First-principles data

Measurements on unstrained BiTaO4 (P-1) find a band gap of 3.06 eV (powder, UV-vis diffuse reflectance).
Q: What does HSE06@PBE give for bismuth tantalate in Cmc2_1 (ε_[100] = +1.5%, uniaxial)?
A: The computed minimum vertical band gap is 4.644 eV.

Task: estimate the HSE result for GeO in Pnma.
Answer: computed energy gap 2.10 eV

Task: estimate the EAM (force field) result for TaNi2 in I4/mmm (+2.25% biaxial strain in the (100) plane, other dimensions held).
Answer: wavenumber of the lowest-lying optical phonon at the Brillouin zone centre (negative if imaginary) 160.9 cm^-1

Task: estimate the DFT-LDA result for tausonite (STO) (remark: doubtful).
Answer: wavenumber of the lowest-lying optical phonon at the Brillouin zone centre (negative if imaginary) 64.98 cm^-1

Task: estimate the GGA-PBEsol result for GeTiO4 in P-4m2 (on the lattice of GeSnO4).
Answer: low-frequency dielectric constant 31.2

Task: estimate the GGA-PBE result for YCrO3 in Pnma (-0.5% biaxial strain in the (001) plane) (remark: not the ground state).
Answer: distance from Y to its farthest first-shell neighbor 2.666 angstrom and strain perpendicular to the (001) plane 0.461 %

Task: estimate the PBE+D3(BJ) result for ordered Ge0.5Si0.5O2 in C2 ((001) in-plane biaxial strain of +0.75%).
Answer: m_e* 0.81 m_e

Task: estimate the SCAN result for Al5Ru3Mo3 in Cm ((001) in-plane biaxial strain of +2.4%).
Answer: electronic DOS in a window of about ±0.4 eV centered on the Fermi energy 0.680 states/eV per atom

Task: estimate the PW91+SOC result for rocksalt zirconium mononitride.
Answer: N(E_F) 0.342 states/eV per atom and average Fermi velocity 9.990 10⁵ m/s

Task: estimate the PET-MAD-S 1.6 (machine-learned potential) result for MoTi2ZrN4 in R3m.
Answer: formation energy -1.51 eV per atom

Task: estimate the PET-OMat-S (machine-learned potential) result for BAlSb2 in R3m.
Answer: elastic stiffness constant C44 35.39 GPa, Voigt-Reuss-Hill Poisson ratio ν_VRH 0.252, Vickers hardness H_V from an empirical formula 5.539 GPa, isotropic aggregate V_P 4.782 km s⁻¹, speed of sound (shear waves, polycrystal) 2.755 km s⁻¹ and θ_D from the mean sound velocity 315.0 K

Q: What does PBE+D3 give for a sheet of BiSbTe3?
A: The wavenumber of the lowest-lying optical phonon at the Brillouin zone centre (negative if imaginary) is 43.90 cm^-1.